- orthorhombic MnBi₃O₆ [Cmc2₁]: r2SCAN+U magnetisation 0.31 T
- trigonal MnHgTeO₆ [P312]: r2SCAN+U magnetisation 0.31 T
- LiMo2O3(PO4)2 [P21/m]: r2SCAN+U magnetisation 0.029 T
- PuICl [C2/m]: r2SCAN+rVV10 magnetisation 0.71 T, spin polarisation at Fermi level 100 %
- tetragonal In₂MgLa₂ [P4/mbm]: r2SCAN magnetisation 0.043 T, spin polarisation at Fermi level 4 %
- tetragonal AgCuNi₂N [P4/mmm]: r2SCAN magnetisation 0.052 T, spin polarisation at Fermi level -23 %
- tetragonal PuNp₄S₁₀ [I4/m]: r2SCAN magnetisation 0.55 T
- tetragonal Ru₂EuAs₂ [I4/mmm]: r2SCAN magnetisation 0.86 T, spin polarisation at Fermi level 32 %; vs experimental value: saturation moment per atom = 1.352 μB (polycrystal, 2 K, SQUID magnetometry in 10 kOe)